DFT results

Calculations on SmLa (#123) with PET-OMat-S (machine-learned potential) yield a volume of 35 Å³ per atom.
Calculations on a 2D sheet of GeBiSbS4 with vdW-DF (remark: doubtful) yield a work function of 6.3 eV.
Calculations on Sc2InAlN4 (#123) (-1% strain applied along the [001] axis) with DFT (PBEsol) yield a mean transverse strain of 0.256 %.
With DFT (PBE), we obtain for Cs2In2Br3F3 (#160) a mean electron effective mass of 0.60 electron masses.
With HSE06@PBE, we obtain for Ag2TaNbO6 (P4/m) a computed band gap of 3.1 eV.
With DFT (PBE), we obtain for MoPt2-type VPt2 a formation energy of -0.6 eV per atom. As measured, it has a formation enthalpy of -111.6 kJ/mol (direct synthesis calorimetry at 1473 K).
Calculations on Sc5YN6 (#12) with DFT (PBEsol) (remark: without LO-TO splitting) yield a highest zone-center phonon frequency of 651 cm⁻¹.
With hybrid DFT (HSE06), we obtain for Zn5S3Se2 (#160) (at 3 gigapascals) a computed smallest direct gap of 2.902 eV.
Calculations on Li2ScTaS4 (#10) with DFT (PBE) yield a shortest distance from Li to its first shell of neighbours of 2.571 Å and a longest distance from Li to its first shell of neighbours of 2.646 Å.
Calculations on Sn2HfTiO6 (#123) with hybrid DFT (HSE06) yield a computed smallest direct gap of 2.181 eV.
With DFT (PBE), we obtain for WAsBi (Pmn21) a formation energy of 0.4 eV per atom.
Calculations on InAl4P5 (#160) (-1% strain applied along the [0001] axis) with GFN1-xTB (tight binding) yield a volume of 22 Å³ per atom.
Calculations on LiFe6Ga4 (#166) ((0001)-plane biaxial strain: -1.5%) with DFT (PBEsol) yield a volume of 12 Å³ per atom.
Calculations on cubic zinc sulfide ((001)-plane biaxial strain: +1.6%) with DFT (PBEsol) yield a static dielectric constant of 9. In the lab, ZnS (sphalerite, F-43m) shows a static permittivity of 8.32 (single crystal, clamped (constant strain)).
Calculations on TiHfSi2 (#47) with DFT (LDA) yield a volume of 15 Å³ per atom.
With PET-OMAD-S (machine-learned potential), we obtain for Cd3TeS2 (#36) (+3.6% strain applied along the [100] axis) a volume of 28 Å³ per atom.